Na2TaNbO6 [P4/mmm]; LDA; average volume per atom: 12.0 Å³/atom
BiSbSeTe2 [R3m]; LDA; average volume per atom: 30.0 Å³/atom
ilmenite TiCoO₃; MACE-MPA-0 (machine-learned potential); average volume per atom: 10.7 Å³/atom [experiment: volume 10.31 Å³/atom (diffraction)]
AlSc₂GaN₄ [No. 139]; PBEsol; average volume per atom: 10.2 Å³/atom
CoNiSi₄ [No. 166]; PET-OMat-S (machine-learned potential); average volume per atom: 13.0 Å³/atom
ordered Cd₀.₅Zn₀.₅Te [No. 160]; bond-order (force field); average volume per atom: 30.7 Å³/atom
NaScAg₂As₂ [No. 189]; PET-MAD-S 1.6 (machine-learned potential); average volume per atom: 19.8 Å³/atom
MnNiS₂ [No. 166]; LDA; average volume per atom: 13.1 Å³/atom